DFT results

PET-OMat-S (machine-learned potential) run on Ga2NSb in Pmc2_1, No. 26, +1.2% uniaxial strain along [100] (remark: without LO-TO splitting) finished: highest zone-center phonon frequency = 505 cm-1
DFT-PBEsol run on YNiB2 in Amm2, +2.25% uniaxial strain along [100], other dimensions held (remark: without LO-TO splitting) finished: highest zone-center phonon frequency = 1000 cm-1
DFT-PBEsol run on V2Mn in I4/mmm, -1.5% biaxial strain in the (110) plane, other dimensions held (remark: without LO-TO splitting) finished: highest zone-center phonon frequency = 377 cm-1
SG4 run on K3H2F in Immm, at 1.5 GPa (remark: without LO-TO splitting) finished: highest zone-center phonon frequency = 731 cm-1
DFT (LDA) run on La2Ge2Se in R-3m, No. 166 (remark: without LO-TO splitting) finished: highest zone-center phonon frequency = 193 cm-1
DFT-PBEsol run on Sr4BaS5 in I4/mmm (remark: without LO-TO splitting) finished: highest zone-center phonon frequency = 262 cm-1
rVV10 run on GeClBr in C2/m, No. 12, at 1 GPa (remark: without LO-TO splitting) finished: highest zone-center phonon frequency = 215 cm-1
PET-MAD-S 1.6+D3(BJ) (machine-learned potential) run on LiCa2NSe in P4/mmm, No. 123 (remark: without LO-TO splitting) finished: highest zone-center phonon frequency = 593 cm-1
MACE-MPA-0 (machine-learned potential) run on Cd3SbClI2 in Pm, No. 6 (remark: without LO-TO splitting) finished: highest zone-center phonon frequency = 168 cm-1
MACE-MPA-0 (machine-learned potential) run on Rh4AgLi in Pmmm, +2.4% shear strain between [010] and [001] (remark: without LO-TO splitting) finished: highest zone-center phonon frequency = 440 cm-1
DFT-PBEsol run on Cu2CdGeTe4 in I-42m (remark: without LO-TO splitting) finished: highest zone-center phonon frequency = 220 cm-1
DFT-r2SCAN run on CuAu-ordered AgInSe2 in P-4m2, No. 115 (remark: without LO-TO splitting) finished: highest zone-center phonon frequency = 209 cm-1; vs experimental value: AgInSe2 (I-42d): highest zone-centre phonon 219 cm⁻¹ (single crystal, polarised far-infrared reflectivity at room temperature)
PET-OMat-S (machine-learned potential) run on CaLa2Zn in P4/mmm, No. 123, +0.8% biaxial strain in the (100) plane (remark: without LO-TO splitting) finished: highest zone-center phonon frequency = 133 cm-1
DFT-HSE06 run on ordered Ta0.5Nb0.5W0.5Mo0.5 in I4/mmm, No. 139 (remark: without LO-TO splitting) finished: highest zone-center phonon frequency = 254 cm-1
DFT-PBEsol run on CrRu2Ga in Fm-3m (remark: without LO-TO splitting) finished: highest zone-center phonon frequency = 241 cm-1
PBE0-1/3 run on LiInSnTe3Se in P1, No. 1 (remark: without LO-TO splitting) finished: highest zone-center phonon frequency = 315 cm-1
MACE-MPA-0 (machine-learned potential) run on SrMo2Si2C in P4/mmm, No. 123 (remark: without LO-TO splitting) finished: highest zone-center phonon frequency = 402 cm-1
DFT-PBEsol run on CoRh2Pd in I-4m2, No. 119 (remark: without LO-TO splitting) finished: highest zone-center phonon frequency = 239 cm-1
DFT-HSE06 run on MgBeSn2P2As2 in P1, No. 1 (remark: without LO-TO splitting) finished: highest zone-center phonon frequency = 532 cm-1
DFT-HSE06 run on HfTiZnIn in P4mm, No. 99, +2.4% biaxial strain in the (001) plane, other dimensions held (remark: doubtful: differences from other cells or methods may come from unequal k-meshes, smearings or other settings; without LO-TO splitting) finished: highest zone-center phonon frequency = 200 cm-1
DFT-HSE06 run on CaZn2Ga4 in I4/mmm (remark: without LO-TO splitting) finished: highest zone-center phonon frequency = 292 cm-1
PET-MAD-S 1.6 (machine-learned potential) run on Fr2AgGaF6 in Fm-3m, No. 225, +0.75% biaxial strain in the (111) plane (remark: without LO-TO splitting) finished: highest zone-center phonon frequency = 464 cm-1
MACE-MPA-0 (machine-learned potential) run on TaMo8 in I4/mmm, No. 139, at 1.5 GPa (remark: without LO-TO splitting) finished: highest zone-center phonon frequency = 261 cm-1
DFT-PBEsol run on GaAl2N3 in I-4m2, No. 119, -2% biaxial strain in the (001) plane (remark: without LO-TO splitting) finished: highest zone-center phonon frequency = 795 cm-1
vdW-DF2 run on BaPO3 in Fm-3m, No. 225 (remark: without LO-TO splitting) finished: highest zone-center phonon frequency = 521 cm-1
DFT-r2SCAN run on CaYSeS in R3m, +3.6% shear strain between [0001] and [1-100] (remark: without LO-TO splitting) finished: highest zone-center phonon frequency = 295 cm-1
DFT-r2SCAN run on ordered In0.5Al0.5Sb in P-4m2, No. 115, +1.6% biaxial strain in the (001) plane, other dimensions held (remark: without LO-TO splitting) finished: highest zone-center phonon frequency = 311 cm-1
PET-MAD-S 1.6 (machine-learned potential) run on AlVO4 in F-43m, No. 216 (remark: without LO-TO splitting) finished: highest zone-center phonon frequency = 1016 cm-1
SevenNet-l3i5 (machine-learned potential) run on Ag2InSn in Amm2, No. 38 (remark: without LO-TO splitting) finished: highest zone-center phonon frequency = 126 cm-1
PBEsol+D3 run on Ba2SiF8 in C2/m, No. 12 (remark: without LO-TO splitting) finished: highest zone-center phonon frequency = 787 cm-1
PET-OMAD-S (machine-learned potential) run on In3AuAs4 in I-42m, No. 121 (remark: without LO-TO splitting) finished: highest zone-center phonon frequency = 211 cm-1
DFT-HSE06 run on ordered Zn0.2Cd0.8S0.4Se0.6 in R3m, No. 160, +2% biaxial strain in the (0001) plane (remark: without LO-TO splitting) finished: highest zone-center phonon frequency = 291 cm-1